DFT results

compound & space group & case & functional & remark & atomic volume [Å³ per atom] & experiment \\
\hline
Hf$_3$NbZn$_8$ & P3m1 & - & GGA-PBEsol & - & 15 & - \\
GaAl$_3$P$_2$As$_2$ & Amm2 & -0.8% (010) biaxial strain & r²SCAN & - & 21 & - \\
TaCoAg & Cmcm & uniaxially strained by +1.6% along [010] & r²SCAN & - & 15 & - \\
Al$_8$PAs$_5$Sb$_2$ & R3m & +1% (11-20) biaxial strain & GGA-PBEsol & - & 24 & - \\
Rh8Al5Ga3 & R3 & - & r²SCAN & - & 14 & - \\
CsCrTe$_2$ & R3m & 1.5 GPa & MACE-MPA-0 (machine-learned potential) & - & 32 & - \\
AgAlS$_2$ & P3m1 & - & OFR2 & - & 18 & volume 18.14 Å³/atom (diffraction) \\
Mn$_6$C$_2$O & P4$_2$/mnm & - & HSE06 & doubtful: the cell isn't fully relaxed & 13 & - \\
C$_2$H$_8$IN & C2/m & 4.5 GPa & PET-OMAD-S+D3(BJ) (machine-learned potential) & doubtful: it relaxed to a cell whose proportions differ from the given one's by over 8% & 8 & - \\
ordered Zr$_{0.5}$Ti$_{0.5}$S$_2$ & P2/m & -3% (100) biaxial strain & LDA & - & 18 & - \\
Mn$_4$HgO$_5$ & I4/m & NM calculation & mBEEF & - & 10 & - \\
RbKOsO$_2$F$_4$ & Cm & 16 GPa & SevenNet-l3i5 (machine-learned potential) & - & 12 & - \\
Sn$_6$SiO$_8$ & F-43m & - & GGA-PBEsol & - & 18 & Sn6SiO8 (P63mc): volume 18.77 Å³/atom (diffraction) \\
Al$_3$Co$_2$Cu$_2$ & I4/mmm & 3 GPa & GGA-PBEsol & - & 12 & - \\
orthorhombic CaZrO$_3$ & - & +2.4% (010) biaxial strain & GGA-PBEsol & - & 13 & unstrained CaZrO3 (Pnma): volume 12.87 Å³/atom (diffraction) \\
C$_3$Se$_8$ & P-1 & 1 GPa & r2SCAN+D3(BJ) & - & 22 & - \\